Simulation summary

Formula & Space group & System & Method & Remark & Result & experimental value \\
\hline
Ta$_{2}$O$_{5}$ (tantalum oxide) & Pmmn, no. 59 & (010) surface, 19.7 Å film & DFT (PBE) & - & calculated smallest direct gap 1.956 eV & bulk Ta2O5 (Amm2): band gap = 4.0 eV (powder, diffuse reflectance) \\
intermetallic RhCu & P$\bar{6}$m2, no. 187 & (11$\bar{2}$0) surface, 6.7 Å film & DFT (PBE) & - & mean distance to the nearest neighbour 2.550 Å; distance between the film's outermost nuclei 5.155 Å; shortest distance between two atoms 2.501 Å & - \\
Ca$_{2}$NH & P$\bar{3}$m1, no. 164 & (10$\bar{1}$0) surface, 12.0 Å film & DFT-LDA & - & electron affinity 1.59 eV & - \\
Mg3ZnO4 & Pm-3m & S substituting for O (next to 6 Mg), 1 in 16 & PBE+D3 & doubtful: it includes the strain energy of another functional's geometry & substitution energy 4.60 eV & - \\
Zr6CN5 & Cmmm & - & MACE-MPA-0 (machine-learned potential) & - & volume 12.3 Å³ per atom & - \\
L12 ScIr3 & Pm-3m & (111) surface, 11.2 Å film & DFT-LDA & doubtful: it includes the strain energy of another functional's geometry & surface energy 2.50 J/m² & - \\
InAlN2 & P3m1 & Zn substituting for In (site 2 of 3), 11.1% Zn & HSE06 hybrid DFT & doubtful & net spin moment of the cell 0.111 μB; largest spin moment on one atom 0.021 μB & - \\
intermetallic AgAl & P$\bar{6}$m2, no. 187 & (11$\bar{2}$0) surface, 5.8 Å film & DFT (PBEsol) & - & density of states within about 0.2 eV of the Fermi level 0.332 states/eV per atom & - \\
Sc5GaN6 & P-3m1 & Ti substituting for Sc (site 3 of 3), 1 in 20 & PET-OMat-S (machine-learned potential) & - & substitution energy 0.30 eV & - \\
PtTe (platinum telluride) & R$\bar{3}$m, no. 166 & neutral Pt vacancy, 28-atom cell, Pt-rich & PET-OMat-S (machine-learned potential) & - & formation energy 1.98 eV & - \\
intermetallic Mn$_{3}$Sn & P6$_{3}$/mmc, no. 194 & (0001) surface, 4.3 Å film & DFT-LDA & - & magnetic moment 2.62 μB per atom & - \\
BiSbSe$_{3}$ & - & neutral Bi vacancy in a sheet, 35-atom cell & r2SCAN meta-GGA & - & height between the outermost atoms 7.052 Å; mean outward shift of the defect site's first shell of neighbours 0.083 Å; largest shift of a host atom 0.292 Å & - \\
ordered Sn$_{0.5}$Ge$_{0.5}$ & F$\bar{4}$3m, no. 216 & B-on-Sn substitution, 1 in 16 & DFT (PBEsol) & doubtful & density of states within about 0.4 eV of the Fermi level 0.121 states/eV per atom & - \\
chalcopyrite CuInSe$_{2}$ & I$\bar{4}$2d, no. 122 & - & HSE03 & - & calculated smallest direct gap 0.573 eV & band gap = 1.05 eV (optical absorption) \\
Mg2CdHg2S5 & I-4m2 & - & SevenNet-l3i5+D3(BJ) (machine-learned potential) & - & lowest optical phonon at the zone centre (negative if imaginary) 22.85 cm⁻¹ & - \\
WS$_{2}$ (tungsten sulfide) & P6$_{3}$/mmc, no. 194 & 2D sheet, 2 layers & rev-vdW-DF2 & - & electron effective mass 0.60 electron masses & - \\
HfZrCN & R3m & P substituting for C, 1 in 7 & DFT-LDA & - & substitution energy 1.07 eV & - \\
SrFe$_{2}$As$_{2}$ (strontium iron arsenide) & I4/mmm, no. 139 & (101) surface, 3.8 Å film & DFT (PBE) & doubtful & mean distance to the nearest neighbour 2.497 Å; distance between the film's outermost nuclei 3.438 Å; shortest distance between two atoms 2.287 Å & - \\
Sn2Si3C4Ge & R3m & (11-20) surface, 6.8 Å film & DFT (PBEsol) & - & work function 4.53 eV & - \\
In$_{2}$GaP$_{3}$ (indium gallium phosphide) & P3m1, no. 156 & Cd-on-In substitution (site 2 of 2), 1 in 8 & PET-MAD-S 1.6 (machine-learned potential) & - & substitution energy 0.80 eV & - \\
ordered AlSb$_{0.5}$As$_{0.5}$ & P3m1, no. 156 & - & DFT (PBEsol) & - & volume 26.0 Å³ per atom & - \\
L12 Ni3Pd & Pm-3m & - & DFT (PBEsol) & - & Drude plasma energy (mean over directions) 6.999 eV; resistivity times mean free path, ρλ (mean over directions) 4.300 10⁻¹⁶ Ω m²; energy of mixing from Ni and Pd in the Fm-3m structure 31.93 meV/atom; Poisson's ratio (Hill average) 0.307; longitudinal speed of sound in a polycrystal 5.820 km/s; transverse speed of sound in a polycrystal 3.068 km/s & - \\
NaAgRe$_{2}$O$_{8}$ (sodium silver rhenium oxide) & I$\bar{4}$, no. 82 & - & SevenNet-0 (machine-learned potential) & - & formation energy -1.57 eV per atom & - \\
Hf4ZrS10 & - & As substituting for S (site 3 of 3) in a sheet, 10% As & DFT (PBEsol) & - & work function 6.22 eV & - \\